Computed values

| Crystal | Symmetry | Method | Result | expt. |
|---|---|---|---|---|
| cubic Ra2LaSbO6 | Fm-3m | r2SCAN | valence-band separation Ev1 − Ev2 0.00 eV | - |
| monoclinic CsCu2ICl2 | P21/m | r²SCAN+rVV10 | dE_g/dP 81.1 meV/GPa; calculated ∂Eg/∂(ln V) -1.46 eV; calculated change in the smallest direct energy gap per unit volumetric strain -1.46 eV; bulk modulus 18.0 GPa | - |
| monoclinic ZnAl2(SeO3)4 | Pc | r2SCAN | bulk elastic modulus 69 GPa | - |
| tetragonal Tl5YF8 | I-4 | r2SCAN | valence-band separation Ev1 − Ev2 0.47 eV | - |
| Ca2CoPdN | P4/mmm | r2SCAN | abs. cross section per particle volume (small sphere in water, 400–700 nm) 20 μm²/μm³; abs. cross section per particle volume (small sphere in water, 700–1350 nm) 7.2 μm²/μm³ | - |
| rhombohedral PtAl4Si | R-3m | r2SCAN | rigidity modulus 41.8 GPa; Young's modulus 111 GPa; Poisson's ratio σ 0.33; density ρ 5.24 g/cm3; bulk modulus 107 GPa; AU 1.4 | - |
| orthorhombic ordered GeSe0.75S0.25 | Pmn21 | GW (G₀W₀@r²SCAN) | calculated smallest direct gap 1.28 eV; quasiparticle weight at the valence band maximum 0.76; quasiparticle renormalization factor Z at the CBM 0.76; calculated band gap with SOC 1.20 eV; calculated minimum direct band gap with spin-orbit coupling 1.21 eV | GeSe0.75S0.25 (alloy, Pnma): band gap = 1.27 eV (nanostructure, diffuse reflectance) |
| HgInGaCl4 | C2/m | r²SCAN+rVV10 | atomic volume 34.5 Å³/atom | - |